First-principles data

Q: What does DFT (PBE) give for HgZnTe₂ (R3m)?
A: The lattice constant a is 4.525 Å, the lattice constant c is 22.24 Å, the density is 6.585 g/cm³ and the mean distance to the nearest neighbour is 2.725 Å.

Q: What does PET-MAD-S 1.6 (machine-learned potential) give for rutile tin dioxide (starting from orthorhombic Pnnm)?
A: The volume is 12.1 Å³ per atom.
Experimentally, it has a volume of 11.91 Å³/atom (diffraction).

Task: estimate the optB88-vdW result for HfZrTiTe₆ (P3m1) ((0001) plane strained biaxially by -1.5%).
Answer: density of states within about 0.2 eV of the Fermi level 0.348 states/eV per atom, energy relative to the unstrained cell 4.280 meV/atom and mean in-plane stress, positive in tension -1.400 GPa

Task: estimate the DFT (PBEsol) result for Cs₄SnGeBr₁₂ (R-3m) (shear strain of +3.38% between the [1-100] and [0001] directions).
Answer: mean electron mass 0.37 electron masses

Task: estimate the HSEsol result for Hg₂Zn₂S₃Se (P3m1).
Answer: calculated band gap 0.60 eV

Q: What does PET-OMat-S (machine-learned potential) give for Co₄NiSi₁₀ (Immm) (shear strain of +1.8% between the [100] and [001] directions)?
A: The energy relative to the unstrained cell is 0.616 meV/atom and the shear stress is 0.856 GPa.

Task: estimate the DFT (PBE) result for Ga₂S₂Te (I4₁md).
Answer: volume 27.0 Å³ per atom

Q: What does rVV10 give for WMoS₃Te (P2₁/m) (remark: without LO-TO splitting)?
A: The top optical phonon is 408 cm⁻¹.

Task: estimate the HSE06@PBE result for a two-dimensional crystal of Sb₄S₃Se₃ (remark: doubtful).
Answer: ionization potential 5.99 eV

Task: estimate the DFT (PBEsol) result for LaMnGa₂ (P4/mmm) ((001) plane strained biaxially by +1.2%).
Answer: density of states within about 0.2 eV of the Fermi level 0.817 states/eV per atom, spin polarisation near the Fermi level -31.49 %, largest spin moment on one atom 3.126 μB, energy relative to the unstrained cell 1.738 meV/atom and mean in-plane stress, positive in tension 1.381 GPa

Q: What does DFT-LDA give for Al₂SiO₅ (C2/c) (remark: doubtful: it includes the strain energy of another functional's geometry)?
A: The energy of formation is -3.25 eV per atom.
In experiments on Al2SiO5 (phase not stated), the formation enthalpy is -619.5 kcal/mol (298 K).

Task: estimate the DFT (PBEsol) result for Fe13Si3 (Pm-3m).
Answer: energy of formation -0.28 eV per atom

Q: What does DFT (PBE) give for Ag₃CdNiSe₄ (P-43m) (spin polarization neglected)?
A: The density of states within about 0.4 eV of the Fermi level is 0.771 states/eV per atom.

Q: What does DFT (PBEsol) give for lanthanum lutetium oxide (LaLuO₃) (P3m1) ((0001) plane strained biaxially by +1%)?
A: The lattice constant a is 3.784 Å, the lattice constant c is 17.40 Å, the density is 8.355 g/cm³, the mean distance to the nearest neighbour is 2.303 Å, the shortest distance from Lu to its first shell of neighbours is 2.143 Å and the longest distance from Lu to its first shell of neighbours is 2.248 Å.

Task: estimate the rev-vdW-DF2 result for a sheet of GeBi2Se2Te2.
Answer: mean distance to the nearest neighbour 2.946 Å, height between the outermost atoms 10.98 Å, lattice constant a 4.187 Å and mean distance from the Bi site to its 6 nearest neighbours 3.066 Å

Q: What does DFT-LDA give for MoZr2N3 (P-3m1) (on the lattice of HfZr2N3)?
A: The density of states within about 0.2 eV of the Fermi level is 0.516 states/eV per atom.

Task: estimate the MACE-MPA-0 (machine-learned potential) result for KCu₃MnS₄ (P-43m) ((001) plane strained biaxially by +0.75%).
Answer: volume 21.3 Å³ per atom

Task: estimate the PBE0@PBE result for Ag2Na2Cl3Br (Pmm2) (+2.4% biaxial strain in the (001) plane, other dimensions held).
Answer: calculated band gap 4.35 eV

Q: What does rev-vdW-DF2 give for IF3 (Cmc21) (+3% shear strain between [001] and [010])?
A: The hole mass (harmonic mean over directions) is 1.436 m_e, the energy relative to the unstrained cell is 0.438 meV/atom and the shear stress is 0.272 GPa.

Task: estimate the DFT (PBEsol) result for La₂Mn₂O₇ (Fd-3m).
Answer: mean electron mass 1.18 electron masses

Task: estimate the HSE06@PBE result for Li9P2N (R-3m) (+3% biaxial strain in the (10-10) plane).
Answer: calculated band gap 1.72 eV

Q: What does DFT (PBEsol) give for TiSi₂O₆ (C2) ((100) plane strained biaxially by +2%)?
A: The lowest optical phonon at the zone centre (negative if imaginary) is 72.24 cm⁻¹, the mean electronic relative permittivity is 2.828 and the long-wavelength refractive index (mean over directions) is 1.682.

Q: What does Stillinger-Weber (force field) give for Hg₂SSe (P3m1)?
A: The lowest optical phonon at the zone centre (negative if imaginary) is 33.91 cm⁻¹.

Task: estimate the MACE-MPA-0 (machine-learned potential) result for NaLi₆BiO₆ (R-3m).
Answer: shear modulus (Hill average) 29.94 GPa, Young's modulus (Hill average) 80.54 GPa, elastic constant C11 133.5 GPa, elastic constant C12 69.98 GPa, elastic constant C13 50.15 GPa and elastic constant C33 174.6 GPa

Q: What does MACE-MPA-0 (machine-learned potential) give for FeP (P63/mmc) (remark: doubtful: it relaxed to a cell whose proportions differ from the given one's by over 8%; without LO-TO splitting)?
A: The top optical phonon is 358 cm⁻¹.

Task: estimate the PBE+D3(BJ) result for In3GaSe3S (P3m1).
Answer: mean electron mass 0.09 electron masses

Task: estimate the HSE06 hybrid DFT result for SrTiO2Se (Pmm2).
Answer: calculated band gap 2.27 eV

Task: estimate the DFT (PBEsol) result for GeSi₅ (C2/m).
Answer: calculated smallest direct gap 0.726 eV

Task: estimate the r2SCAN meta-GGA result for Sc3AlO6 (Cm).
Answer: calculated smallest direct gap 4.324 eV

Q: What does PBE+U give for KFeAsO4 (P212121)?
A: The volume is 16.7 Å³ per atom.

Task: estimate the PET-OMAD-S (machine-learned potential) result for MgCu2-type lanthanum dialuminide (at 6 gigapascals) (remark: without LO-TO splitting).
Answer: top optical phonon 362 cm⁻¹

Task: estimate the rev-vdW-DF2 result for Pb₄SSe₂Te (Pmm2) ((001) plane strained biaxially by -1.5%) (remark: doubtful: the gap is so narrow that the bands may be inverted).
Answer: hole mass (harmonic mean over directions) 0.173 m_e